NaTe2O6 in P1 | r²SCAN (remark: without LO-TO splitting) | highest phonon wavenumber at q = 0 (without LO–TO splitting): 767 cm⁻¹
rhombohedral Al2B2O7Sr in R-3c, no. 167 | r2SCAN+rVV10 (remark: without LO-TO splitting) | highest phonon wavenumber at q = 0 (without LO–TO splitting): 1291 cm⁻¹
orthorhombic Ba(SCN)2 (barium thiocyanate) in Pmn21, no. 31 | r²SCAN (remark: without LO-TO splitting) | highest phonon wavenumber at q = 0 (without LO–TO splitting): 2144 cm⁻¹
orthorhombic sodium perchlorate | r²SCAN (remark: without LO-TO splitting) | highest phonon wavenumber at q = 0 (without LO–TO splitting): 1161 cm⁻¹
tetragonal Cu2NaNbS4 in P-42m, no. 111 | r2SCAN+rVV10 (remark: without LO-TO splitting) | highest phonon wavenumber at q = 0 (without LO–TO splitting): 450 cm⁻¹
Ti2O3S in C2 | GGA-PBEsol (remark: without LO-TO splitting) | highest phonon wavenumber at q = 0 (without LO–TO splitting): 1006 cm⁻¹
orthorhombic Ga2O3 (gallium oxide) in Cmc21, no. 36 | r2SCAN+rVV10 (remark: without LO-TO splitting) | highest phonon wavenumber at q = 0 (without LO–TO splitting): 880 cm⁻¹ [experiment: Ga2O3 (monoclinic beta, C2/m): highest zone-centre phonon 766.7 cm⁻¹ (single crystal, 300 K, Raman scattering)]
monoclinic CdK2S4Sn in Pc, no. 7 | r²SCAN (remark: without LO-TO splitting) | highest phonon wavenumber at q = 0 (without LO–TO splitting): 374 cm⁻¹
rhombohedral Cd4KP3 in R-3m, no. 166 | r²SCAN (remark: without LO-TO splitting) | highest phonon wavenumber at q = 0 (without LO–TO splitting): 270 cm⁻¹
tetragonal Ga2PtTe4 in I4/m, no. 87 | r2SCAN+rVV10 (remark: without LO-TO splitting) | highest phonon wavenumber at q = 0 (without LO–TO splitting): 236 cm⁻¹
normal spinel magnesium indium sulfide | r²SCAN (remark: without LO-TO splitting) | highest phonon wavenumber at q = 0 (without LO–TO splitting): 354 cm⁻¹
monoclinic VO2F (vanadium dioxyfluoride) in Cc, no. 9 | r2SCAN+rVV10 (remark: without LO-TO splitting) | highest phonon wavenumber at q = 0 (without LO–TO splitting): 1040 cm⁻¹
PON in Pnma | GGA-PBEsol (remark: without LO-TO splitting) | highest phonon wavenumber at q = 0 (without LO–TO splitting): 1512 cm⁻¹
RbKWO4 in P3m1 | r²SCAN (remark: without LO-TO splitting) | highest phonon wavenumber at q = 0 (without LO–TO splitting): 955 cm⁻¹
monoclinic ClLuO3Ti in C2/m, no. 12 | r²SCAN (remark: without LO-TO splitting) | highest phonon wavenumber at q = 0 (without LO–TO splitting): 765 cm⁻¹
γ-bismuth tungstate | r²SCAN (remark: without LO-TO splitting) | highest phonon wavenumber at q = 0 (without LO–TO splitting): 985 cm⁻¹ [experiment: highest zone-centre phonon 816 cm⁻¹ (orthorhombic Aurivillius, powder, 300 K, Raman)]